First-principles data

When FeCuSeTe [Pmm2] is calculated with HSE03, the total magnetic moment per atom is 0.0 Bohr magnetons per atom.

When VCaO3 [Cmcm] is calculated with vdW-DF, the total magnetic moment per atom is 0.2 Bohr magnetons per atom.

When Cu2CdO3 [P3m1] is calculated with revPBE (remark: doubtful: the smearing may have much effect on the result), the total magnetic moment per atom is 0.0 Bohr magnetons per atom.

We ran rVV10 on MnNiAl2 [P4/mmm] and found that its total magnetic moment per atom is 0.2 Bohr magnetons per atom. As measured, Ni0.5Mn0.5Al (alloy, Pm-3m) has a saturation moment per atom of 0.385 μB (4 K, vibrating sample magnetometry).

We ran GGA-PBE on Ni3Pt3Fe2 [Cmmm] (+3% uniaxial strain along [010], other dimensions held) and found that its total magnetic moment per atom is 1.2 Bohr magnetons per atom.

We ran GGA-PBE on Co4CrTi [F-43m] (-2.25% biaxial strain in the (001) plane, other dimensions held) and found that its total magnetic moment per atom is 1.0 Bohr magnetons per atom.

We ran GGA-PBE on Ga2Co3Mn3 [R-3m] (remark: doubtful) and found that its total magnetic moment per atom is 0.3 Bohr magnetons per atom.

We ran GGA-PBE on VFeO4 [Cmmm] and found that its total magnetic moment per atom is 0.2 Bohr magnetons per atom.

When NbVO4 [Cmmm] is calculated with GGA-PBEsol, the total magnetic moment per atom is 0.3 Bohr magnetons per atom.

We ran PBE+D3(BJ) on SnVS3Se [P3m1] (+2.4% shear strain between [11-20] and [1-100]) and found that its total magnetic moment per atom is 0.2 Bohr magnetons per atom.

When Li2NiMn3O8 [R-3m] (+1% biaxial strain in the (0001) plane, other dimensions held) is calculated with HSE06 hybrid DFT (remark: not the ground state), the total magnetic moment per atom is 0.8 Bohr magnetons per atom. Experimentally, unstrained LiNi0.5Mn1.5O4 (alloy, spinel) has a saturation moment per atom of 0.469 μB (4.2 K).

We ran GGA-PBEsol on MnFePd3Ni3 [P-4m2] (-2.4% biaxial strain in the (100) plane, other dimensions held) and found that its total magnetic moment per atom is 1.2 Bohr magnetons per atom.

When a free-standing 2D crystal of VS2 (on the lattice of TaS2) is calculated with WC, the total magnetic moment per atom is 0.3 Bohr magnetons per atom.

When MnRb3F5 [P4/mbm] is calculated with PBE+U, the total magnetic moment per atom is 0.6 Bohr magnetons per atom.

When CrZrHfN3 [P3m1] (+1.5% uniaxial strain along [1-100], other dimensions held) is calculated with r2SCAN meta-GGA, the total magnetic moment per atom is 0.0 Bohr magnetons per atom.

When Sr3B2V3O12 [P-62m] is calculated with r2SCAN meta-GGA, the total magnetic moment per atom is 0.1 Bohr magnetons per atom.

We ran LDA+U on W2NiLi2O8 [P-1] (+1% biaxial strain in the (010) plane) and found that its total magnetic moment per atom is 0.2 Bohr magnetons per atom.

When VCrO3F [Cmcm] is calculated with r2SCAN meta-GGA, the total magnetic moment per atom is 0.7 Bohr magnetons per atom.

When AlZnMn2 [P4/mmm] is calculated with PW91, the total magnetic moment per atom is 1.3 Bohr magnetons per atom.

We ran revTPSS on NiCo2Fe2 [I4mm] and found that its total magnetic moment per atom is 1.9 Bohr magnetons per atom.

We ran WC on MnTiSr2O6 [P4/mmm] (remark: not the ground state) and found that its total magnetic moment per atom is 0.3 Bohr magnetons per atom.

When FeSe [P6_3/mmc] is calculated with SCAN, the total magnetic moment per atom is 1.3 Bohr magnetons per atom.

When ordered Mo0.5W0.5Sb [P-3m1] (on the lattice of CrWSb2) is calculated with r2SCAN meta-GGA, the total magnetic moment per atom is 0.0 Bohr magnetons per atom.

We ran GGA-PBEsol on NiCoMo [I4mm] (remark: doubtful) and found that its total magnetic moment per atom is 0.3 Bohr magnetons per atom.